GGA-PBEsol run on BaIr [P63/mmc], Pd substituting for Ir (site 1 of 2), 1 in 16 finished: substitution energy = -0.56 eV
PBEsol+DMFT run on CsCl-type CoAl finished: largest lasting moment of a d shell in the paramagnet = 0.150 μB, largest instantaneous moment of a d shell = 1.313 μB
GGA-PBEsol run on Y₂Pt₆P [#166] finished: volume = 17.1 Å³/atom
r2SCAN+rVV10 run on LiMnF4 [P21/c], (110) surface, 8.5 Å film finished: net moment = 0.67 μB/atom
r²SCAN run on Zr3PdCu2Al3 [P-62m] finished: lattice constant a = 6.586 Å, lattice constant c = 4.049 Å
r²SCAN run on LuSeO₃F (100) [#11], 8.5 Å thick film finished: surface energy = 0.52 J/m2
MACE-MPA-0 (machine-learned potential) run on FeCr2S4 [C2/m], (010) surface, 7.8 Å film finished: surface energy = 0.49 J/m2
HSE06 run on stillwellite-type LaBSiO₅ [#144] finished: lattice constant a = 6.834 Å, lattice constant c = 6.784 Å; vs lab value: a = 6.815, c = 6.758 Å (diffraction)
r²SCAN run on AuSb (110) [#225], 6.0 Å thick film finished: density of states within about 0.2 eV of the Fermi level = 0.522 states/eV per atom
GGA-PBEsol run on CrNbCN [R3m], (11-20) surface, 6.1 Å film finished: density of states within about 0.2 eV of the Fermi level = 0.558 states/eV per atom, spin polarisation near the Fermi level = 8.53 %, largest spin moment on one atom = 0.773 μB
GGA-PBEsol run on Sc2CrF8 [C2/m], (110) surface, 15.3 Å film finished: electron affinity = 4.82 eV
r2SCAN+SOC run on HfNbNiSi₂ [#12], point defect Mn_Ni, site fraction 1/6 finished: density of states within about 0.4 eV of the Fermi level = 0.485 states/eV per atom
HSE06 run on Sc₅Sb₃S [#162], point defect P_S, site fraction 1/6 finished: density of states within about 0.4 eV of the Fermi level = 0.537 states/eV per atom
r2SCAN+D3(BJ)+SOC run on Sc₄Ag₂CuAl [#166], point defect Zn_Ag, site fraction 1/8 (remark: doubtful: it includes the strain energy of another functional's geometry) finished: substitution energy = -0.42 eV
GGA-PBEsol run on Al₃In₂NAs₃Sb [#8] finished: calculated band gap = 0.00 eV
GGA-PBEsol run on Mg₂GdNi₉ [#166], neutral point defect V_Mg, simulation box of 36 atoms finished: mean outward shift of the defect site's first shell of neighbours = -0.014 Å, largest shift of a host atom = 0.164 Å
rVV10 run on PbSi₂Ge₃ [#20] finished: volume = 25.9 Å³/atom
PET-MAD-S 1.6 (machine-learned potential) run on NiAu₇ [#225], point defect In_Au (next to 10 Au and 2 Ni), site fraction 1/28 finished: substitution energy = -0.61 eV
r2SCANh run on HgZnCd₂S₄ [#38] finished: calculated band gap = 1.74 eV
LDA run on CuS₂C₂O₆F₆ [#2] finished: largest spin moment on one atom = 0.000 μB
PBEsol+DMFT run on RbKMn₂F₆ [#121] (remark: not the ground state) finished: calculated band gap = 6.03 eV
GGA-PBEsol run on Ra₂FeTaO₆ [#225], neutral point defect V_O, pure-element reservoirs, 40-atom supercell (remark: not the ground state) finished: defect formation energy = 3.66 eV
PBEsol+SOC run on IrCo₄ (110) [#87], 7.9 Å thick film finished: net moment = 1.50 μB/atom
PET-OMat-S (machine-learned potential) run on Ru₃Ni₂Cu [#5] finished: volume = 12.6 Å³/atom
r²SCAN run on Ba₂Sr₄Te₅S [#2] finished: volume = 38.1 Å³/atom
HSE06 run on OsRuP₄ (110) [#10], 5.0 Å thick film finished: calculated smallest direct gap = 0.922 eV
HISS run on FeRhCoGa (110) [#216], 8.2 Å thick film (remark: doubtful: the cells may be in different spin or electronic states, so their differences needn't come from the stated change) finished: density of states within about 0.2 eV of the Fermi level = 0.259 states/eV per atom, spin polarisation near the Fermi level = 19.71 %, largest spin moment on one atom = 3.493 μB
r2SCAN+SOC run on SrCuP [#187], neutral point defect Cu_P, pure-element reservoirs, 24-atom supercell finished: defect formation energy = 3.36 eV
optPBE-vdW run on AgCu₂SnSe₄ [#121] finished: density of states within about 0.4 eV of the Fermi level = 0.524 states/eV per atom
GGA-PBEsol run on AgCuF₃ [#62] (remark: doubtful) finished: largest spin moment on one atom = 0.734 μB
rVV10 run on In₃GaSe₃S [#26], 2D form, 1 monolayer finished: ionization energy = 6.12 eV
MACE-MPA-0 (machine-learned potential) run on Ta₄GaP [#124], point defect Pb_Ga, site fraction 1/4 finished: substitution energy = 3.17 eV